DFT results

According to DFT-PBEsol, B2 CoFe (space group Pm$\bar{3}$m) (ε = +1.6% along [001], all other strain components zero) has a net moment of 2.2 μB/atom. Experiment gives unstrained CoFe (Pm-3m) a saturation moment per atom of 2.42 μB (ordered alloy).
At the DFT-r2SCAN level, MgNbCo2 (space group Fm-3m) shows a net moment of 0.3 μB/atom.
At the DFT-PBEsol level, Ti2PtAl3 (space group P63/mmc) (+3% biaxial strain in the (0001) plane, other dimensions held) (remark: doubtful) shows a net moment of 0.2 μB/atom.
At the DFT-r2SCAN level, CrIr3 (space group Pm-3m) (+1.5% uniaxial strain along [111]) shows a net moment of 0.3 μB/atom.
According to DFT-r2SCAN, FeCoMnNi (space group P2/m) (on the lattice of FeCoPtNi) has a net moment of 2.2 μB/atom. Experimentally, unstrained FeCoMnNi (fcc, Fm-3m) has a saturation moment per atom of 0.19 μB (as-cast, not at 0 K).
At the DFT-r2SCAN level, Fe5Sn (space group Cmmm) shows a net moment of 2.2 μB/atom.
At the DFT (LDA) level, AgCrTeF$_2$ (space group P4/mmm) (spin spiral with a rotation angle of 120°) shows a net moment of 0.0 μB/atom.
According to DFT-HSE06, Hf2VTiO8 (space group C222) has a net moment of 0.1 μB/atom.
At the OFR2 level, TiFeCoSi (space group P4$_2$22) shows a net moment of 0.2 μB/atom. Experimentally, TiFeCoSi (F-43m) has a saturation moment per atom of 0.3108 μB (magnetometry).
At the DFT-PBEsol level, IrCo$_5$Ni (space group Cmmm) (+3% equibiaxial strain in (100)) shows a net moment of 1.2 μB/atom.
At the DFT-HSE06 level, VPdTe$_4$ (space group Cm) shows a net moment of 0.2 μB/atom.
According to DFT-HSE06, LaYPt$_4$Ni$_6$ (space group Immm) (ferromagnetic order) has a net moment of 0.4 μB/atom.
According to DFT-r2SCAN, CuZnS$_2$O$_8$ (space group C2/m) (+1.5% equibiaxial strain in (001)) has a net moment of 0.1 μB/atom.
At the mTASK level, MnSe (space group P$\bar{3}$m1) (+1% equibiaxial strain in (0001)) shows a net moment of 0.0 μB/atom.
According to DFT-r2SCAN, UPd2Si2 (space group #139) ((001)-plane biaxial strain: +3.6%, cell clamped out of plane) has a net moment of 0.0 μB/atom.
At the BEEF-vdW level, VFeNi$_2$ (space group P4/mmm) (remark: doubtful) shows a net moment of 0.2 μB/atom.
At the r2SCAN+rVV10 level, Ta$_4$CoW$_5$ (space group P4/mmm) shows a net moment of 0.2 μB/atom.
At the HISS level, Mo3Fe (space group Pm-3n) (on the lattice of V3Fe) shows a net moment of 0.7 μB/atom.
According to DFT-r2SCAN, MnGe4Se5 (space group Immm) has a net moment of 0.5 μB/atom.
According to DFT-PBEsol, Ta$_3$Nb$_2$Fe (space group Cmmm) (collinear AFM, moments changing sign from one (001) plane to the next) has a net moment of 0.0 μB/atom.
According to SOGGA11, Sr$_2$NdRuO$_6$ (space group Fm$\bar{3}$m) (remark: doubtful) has a net moment of 0.0 μB/atom.
According to DFT-r2SCAN, FePt2B (space group Pnma) has a net moment of 0.8 μB/atom.
At the DFT-PBEsol level, UPSe (space group P4/nmm) (+2.4% uniaxial strain along [001]) shows a net moment of 0.7 μB/atom. In the lab, unstrained UPSe (I4/mmm) shows a saturation moment per atom of 0.3433 μB (5 K, spontaneous moment from easy-axis magnetisation).
According to AM05+SOC, VPtAl (space group P63/mmc) has a net moment of 0.1 μB/atom.